First-principles data

monoclinic HfTa (C2/m, #12) | PBEsol | volume: 19.4 Å³ per atom
trigonal Mo4S7Se (P3m1, #156), under biaxial strain of -4.5% in the (0001) plane | SevenNet-l3i5+D3(BJ) (machine-learned potential) | volume: 16.5 Å³ per atom
triclinic Ag2PbP2O7 (P-1, #2), uniaxial strain ε = -1% along [100] | SevenNet-l3i5 (machine-learned potential) | volume: 14.9 Å³ per atom [experiment: unstrained Ag2PbP2O7 (P-1): volume = 14.17 Å³/atom (diffraction)]
orthorhombic AgGa (Cmmm, #65) | PBE | volume: 18.0 Å³ per atom [experiment: AgGa (Pm-3m): volume = 15.94 Å³/atom (diffraction)]
B2 NiAl (Pm-3m, #221), uniaxial strain ε = -1.6% along [001] | PBEsol | volume: 11.7 Å³ per atom [experiment: unstrained NiAl (Pm-3m): volume = 11.96 Å³/atom (diffraction)]
tetragonal LuPtCd2 (P4/mmm, #123) | PET-OMat-S (machine-learned potential) | volume: 20.9 Å³ per atom
orthorhombic Ni5AuZn6 (Pmmm, #47), under biaxial strain of +3% in the (100) plane | PBEsol | volume: 12.3 Å³ per atom
tetragonal Li2MgNb2O7 (I4/mmm, #139) | LDA | volume: 11.1 Å³ per atom
monoclinic Cu2PbO2 (C2/c, #15), under biaxial strain of -2.25% in the (001) plane | PET-OMat-S (machine-learned potential) | volume: 15.1 Å³ per atom [experiment: unstrained Cu2PbO2 (C2/c): volume = 15.08 Å³/atom (diffraction)]
monoclinic Na2PbO2 (C2/c, #15) | PBE | volume: 20.4 Å³ per atom
orthorhombic NbWO4 (Pmn2_1, #31) | PBE | volume: 11.6 Å³ per atom
rhombohedral Ge5SiC2 (R3m, #160) | AM05 | volume: 17.0 Å³ per atom
trigonal SnGe7Si4 (P3m1, #156), under biaxial strain of +2% in the (0001) plane | GFN1-xTB (tight binding) | volume: 24.8 Å³ per atom
hexagonal HfSiC2 (P6_3mc, #186) | SevenNet-0 (machine-learned potential) | volume: 13.0 Å³ per atom
Ti4Ni4GeSi3 (Pm) | LDA | volume: 12.6 Å³ per atom
ZnSnO3 (R3c) | PBE | volume: 11.8 Å³ per atom
cubic KLaHfTiO6 (F-43m, #216) | r2SCAN | volume: 12.8 Å³ per atom
Bi5SbSe6 (P3m1) | LDA | volume: 28.4 Å³ per atom
tetragonal MgZnO2 (P-4m2, #115), under biaxial strain of +2% in the (001) plane | SCAN | volume: 11.8 Å³ per atom
monoclinic ZrSiO4 (P2, #3) | r2SCAN | volume: 15.6 Å³ per atom [experiment: ZrSiO4 (I41/amd): volume = 10.93 Å³/atom (diffraction)]
hexagonal GaBN2 (P-6m2, #187) | vdW-DF-cx | volume: 12.0 Å³ per atom
HgTe (F-43m) | r2SCAN | volume: 35.6 Å³ per atom [experiment: volume = 33.50 Å³/atom (diffraction)]
α-MoTe2 | rev-vdW-DF2 | volume: 25.6 Å³ per atom [experiment: volume = 24.96 Å³/atom (diffraction)]
Co3NiSi4 (P21), +1.5% biaxial strain in the (100) plane | GFN1-xTB (tight binding) | volume: 12.0 Å³ per atom
InAl2As3 (I-4m2) | LDA | volume: 24.1 Å³ per atom
rutile HfO2 (P42/mnm) | PBEsol | volume: 12.4 Å³ per atom [experiment: HfO2 (P21/c): volume = 11.53 Å³/atom (diffraction)]
rhombohedral AgCuCl2 (R-3m, #166) | GFN1-xTB (tight binding) | volume: 18.9 Å³ per atom
hexagonal Ge2SiC (P-6m2, #187), at 6 GPa | LDA | volume: 14.4 Å³ per atom
Ni8GeSi7 (Pm), +1% biaxial strain in the (100) plane | GFN1-xTB (tight binding) (remark: doubtful: it relaxed to a cell whose proportions differ from the given one's by over 8%) | volume: 14.0 Å³ per atom
orthorhombic NiGe (Pnma, #62), under biaxial strain of +0.8% in the (010) plane | PET-OMAD-S (machine-learned potential) | volume: 13.2 Å³ per atom [experiment: unstrained NiGe (Pnma): volume = 13.40 Å³/atom (diffraction)]
ZrMoSi4 (P2), +1.6% biaxial strain in the (010) plane | r2SCAN | volume: 15.2 Å³ per atom
Ba2SrTi3O9 (P-3m1), -1% uniaxial strain along [11-20] | rigid-ion Morse (force field) | volume: 12.5 Å³ per atom